Computed values

Formula; Symmetry; System; Method; Remark; Volume [Å³/atom]; experiment
Ba2SrTi3O9; P3m1; -; rigid-ion Morse (force field); doubtful; 13; -
Ni4GeSi3; R3; -; PET-OMat-S (machine-learned potential); -; 12; -
Pb3ZrSn2O9; Pmm2; ε_biax = +0.5% in the (001) plane; DFT-PBEsol; -; 14; -
Li8GeO6; P6_3cm; -; rigid-ion Morse (force field); -; 10; volume = 9.37 Å³/atom (diffraction)
Ta2O5; Cmmm; -; SevenNet-0+D3(BJ) (machine-learned potential); -; 14; Ta2O5 (Pmmm): volume = 12.73 Å³/atom (diffraction)
rhombohedral CsGeCl3; -; uniaxial [1-100] strain of -0.75%; rSCAN; -; 32; -
HfZrTi2Si8; Amm2; -; PET-OMat-S (machine-learned potential); -; 16; -
Ru4Ir; Cm; -3% uniaxial strain along [010]; DFT-PBEsol; -; 13; -
La3Sn; Pm-3m; -; PBE+D3(BJ); -; 31; volume = 33.65 Å³/atom (diffraction)
YH3O3; P6_3; -; DFT-PBEsol; -; 8; YH3O3 (P63/m): volume = 8.59 Å³/atom (diffraction)
Sr2TiSnO6; P4/mmm; uniaxial [100] strain of +1%; MACE-MPA-0 (machine-learned potential); -; 13; -
ZrNb2V3N6; P3m1; -; PET-OMAD-S (machine-learned potential); -; 10; -
Na2Au2PbGe; Cm; ε_biax = +1.5% in the (001) plane; DFT-PBE; -; 24; -
TiCr3O6; R3; -; MACE-MPA-0 (machine-learned potential); -; 11; -
bcc Mo; -; ε_biax = -0.75% in the (001) plane; PET-OMat-S (machine-learned potential); -; 16; unstrained Mo (Im-3m): volume = 15.58 Å³/atom (diffraction)
GeSiCSn; P3m1; -; PBE+D3(BJ); -; 19; -